With RPBE, we obtain for Heusler Ni2TiGa [Fm-3m] a total magnetic moment per atom of 0.00 μ_B/atom.

Calculations on EuF3 (europium(III) fluoride) [Pnma] with hybrid DFT (HSE06) yield a total magnetic moment per atom of 1.50 μ_B/atom.

Calculations on corundum-type vanadium(III) oxide [R-3c] with RPBE (remark: in its own antiferromagnetic order) yield a total magnetic moment per atom of 0.00 μ_B/atom.

With DFT-PBEsol, we obtain for NaMnF3 (sodium manganese trifluoride) [Pnma] (remark: in its own antiferromagnetic order) a total magnetic moment per atom of 0.00 μ_B/atom.

With hybrid DFT (HSE06), we obtain for double perovskite Ba2CoWO6 a total magnetic moment per atom of 0.30 μ_B/atom. Experiment gives it a saturation moment per atom of 0.21 μB (in a saturating field, 1.6 K, pulsed-field magnetization).

With rev-vdW-DF2, we obtain for cubanite (CuFe2S3) [Pnma] (remark: in its own antiferromagnetic order) a total magnetic moment per atom of 0.00 μ_B/atom.

Calculations on CoP (cobalt monophosphide) [Pnma] with OFR2 yield a total magnetic moment per atom of 0.00 μ_B/atom.

With rVV10, we obtain for CeRh3 [Pm-3m] a total magnetic moment per atom of 0.00 μ_B/atom.

With DFT-PBEsol, we obtain for MgCu2-type YFe2 a total magnetic moment per atom of 0.95 μ_B/atom. In the lab, it shows a saturation moment per atom of 0.967 μB (cubic, magnetization).

Calculations on hexagonal close-packed thulium with MS2 (remark: 4f moments left out) yield a total magnetic moment per atom of 0.00 μ_B/atom. When it is measured, the saturation moment per atom is 7.14 μB (extrapolated to 0 K).

Calculations on Heusler Ni2NbAl with B3LYP yield a total magnetic moment per atom of 0.00 μ_B/atom.

With revTPSS, we obtain for Mo [Im-3m] a total magnetic moment per atom of 0.00 μ_B/atom.

With PBE0, we obtain for B2 HfRu a total magnetic moment per atom of 0.00 μ_B/atom.

Calculations on UO (uranium monoxide) [Fm-3m] with vdW-DF2 yield a total magnetic moment per atom of 1.11 μ_B/atom.

Calculations on ScNi2 [Fd-3m] with DFT (r2SCAN) yield a total magnetic moment per atom of 0.00 μ_B/atom.

Calculations on Fe2MnSi [Fm-3m] with r2SCAN+D4 (remark: in its own antiferromagnetic order) yield a total magnetic moment per atom of 0.00 μ_B/atom. Measurements on it find a saturation moment per atom of 0.44 μB (L21, spontaneous magnetisation at 4.2 or 5 K).

Calculations on CeRu2Si2 [I4/mmm] with DFT-PBE (remark: in its own antiferromagnetic order) yield a total magnetic moment per atom of 0.00 μ_B/atom.

Calculations on Co4Nb2O9 [P-3c1] with DFT (LDA) (remark: in its own antiferromagnetic order) yield a total magnetic moment per atom of 0.00 μ_B/atom.

Calculations on RbFeMo2O8 (rubidium iron molybdate) [P-3m1] with optB86b-vdW (remark: in its own antiferromagnetic order) yield a total magnetic moment per atom of 0.00 μ_B/atom.

With r2SCAN+U, we obtain for orthorhombic erbium orthoferrite (remark: in its own antiferromagnetic order; 4f moments left out) a total magnetic moment per atom of 0.00 μ_B/atom.

With LAK, we obtain for helvite (Be3Mn4Si3O12S) (remark: in its own antiferromagnetic order) a total magnetic moment per atom of 0.00 μ_B/atom.

Calculations on beta-manganese(II) sulfide [F-43m] with rev-vdW-DF2 (remark: in its own antiferromagnetic order) yield a total magnetic moment per atom of 0.00 μ_B/atom.

With DFT (LDA), we obtain for FeO [Fm-3m] (remark: in its own antiferromagnetic order) a total magnetic moment per atom of 0.00 μ_B/atom.

With HSE06+D3, we obtain for skutterudite CeFe4P12 a total magnetic moment per atom of 0.00 μ_B/atom.

Calculations on Sc3CrO6 [R-3] with r2SCANh (remark: in its own antiferromagnetic order) yield a total magnetic moment per atom of 0.00 μ_B/atom.

Calculations on Cs2CuCl4 (cesium tetrachlorocuprate) [Pnma] with vdW-DF3-opt2 (remark: in its own antiferromagnetic order) yield a total magnetic moment per atom of 0.00 μ_B/atom. In the lab, Cs2CuCl4 (I4/mmm) shows a saturation moment per atom of 0.1457 μB (along c, 2 K, magnetometry).

Calculations on CuSO4 [Pnma] with r2SCAN0 (remark: in its own antiferromagnetic order) yield a total magnetic moment per atom of 0.00 μ_B/atom.

Calculations on A15 Cr3Ga [Pm-3n] with r2SCAN+D4 (remark: in its own antiferromagnetic order) yield a total magnetic moment per atom of 0.00 μ_B/atom.

With SCAN, we obtain for CuCd(SeO3)2 [P21/c] (remark: in its own antiferromagnetic order) a total magnetic moment per atom of 0.00 μ_B/atom.

Calculations on CaTi2O4-type magnesium chromite with HSE06+D3 (remark: in its own antiferromagnetic order) yield a total magnetic moment per atom of 0.00 μ_B/atom.

Calculations on A15 Nb3Au with AM05 yield a total magnetic moment per atom of 0.00 μ_B/atom.

Calculations on ferroselite (iron diselenide) with optB86b-vdW yield a total magnetic moment per atom of 0.00 μ_B/atom.